Simulation summary

When Rb2Pb(TeO3)2 in R-3m is calculated with DFT (r2SCAN), the volume is 20.8 A^3/atom.
When double perovskite Cs2NaInBr6 is calculated with G0W0@r2SCAN, the calculated direct–fundamental quasiparticle gap difference (G₀W₀, electron–hole interaction neglected) is 0.00 eV.
When NaH2PO4 in Fdd2 is calculated with hybrid DFT (HSE06), the magnetic moment per atom is 0.00 Bohr magnetons per atom.
We ran DFT (r2SCAN) on CuMn2F6 in C2/m and found that its mass per unit volume is 4.37 g/cm3, its formation energy with respect to competing phases is 54 meV per atom and its cohesive energy is 4.23 eV/atom.
We ran r2SCAN+U on the manganese oxide MnO in I-43d and found that its volume is 12.6 A^3/atom. In the lab, MnO (Fm-3m) shows a volume of 10.96 Å³/atom (diffraction).
When intermetallic TiNb3 in Fm-3m is calculated with DFT (r2SCAN), the mass per unit volume is 7.60 g/cm3, the formation energy with respect to competing phases is 43 meV per atom, the cohesive energy is 5.95 eV/atom and the electronic DOS g(E_F) is 1.44 per eV per atom.
We ran LAK on alpha-LiMgP and found that its mass per unit volume is 1.93 g/cm3 and its formation energy with respect to competing phases is -87 meV per atom.
When Mg2NBr in P-3m1 is calculated with DFT (r2SCAN), the formation energy is -1.06 eV/atom.